Simulation summary

Cu₂CoSnSe₄ (C2, no. 5), +3% biaxial strain in the (001) plane; DFT (PBEsol); magnetic moment: 0.0 μB/atom
MnPtNi2 (Pmmm), +1% uniaxial strain along [001]; DFT-LDA; magnetic moment: 1.2 μB/atom
NiHgO4 (Amm2); DFT-LDA; magnetic moment: 0.0 μB/atom
MnFe₂Ni₉ (P3̄m1, no. 164), -0.75% uniaxial strain along [1-100]; DFT (PBEsol); magnetic moment: 1.2 μB/atom
Mn₂VP₂O₉ (I4cm, no. 108); PBE+U; magnetic moment: 0.0 μB/atom
perovskite KNiF₃, -1.2% uniaxial strain along [110]; PBEsol+U; magnetic moment: 0.0 μB/atom
C14 ZrMn₂; r2SCAN meta-GGA; magnetic moment: 0.7 μB/atom
PdFe (Pm3̄m, no. 221); DFT (PBEsol) (remark: not the ground state); magnetic moment: 1.7 μB/atom [experimental value: Fe0.5Pd0.5 (alloy, Fm-3m): saturation moment per atom = 1.586 μB]
Na₄Ni₂O₅ (Fddd, no. 70); r2SCAN meta-GGA; magnetic moment: 0.0 μB/atom
CeBrCl₂ (Pm, no. 6); revPBE; magnetic moment: 0.2 μB/atom
CdMnTe₂ (I4̄2d, no. 122), at 1.5 GPa; DFT (PBE); magnetic moment: 1.2 μB/atom
Co₇GeSi (P3m1, no. 156); DFT (PBE); magnetic moment: 1.0 μB/atom
CrHf4NbN6 (P-3m1); HSEsol; magnetic moment: 0.2 μB/atom
BiFe₂SbO₆ (Cm, no. 8); DFT-LDA; magnetic moment: 1.0 μB/atom
Cs₂MnTe₂ (Ibam, no. 72), -3% uniaxial strain along [010]; DFT (PBEsol); magnetic moment: 1.0 μB/atom
VAsBr (Cmmm); HSE03; magnetic moment: 0.1 μB/atom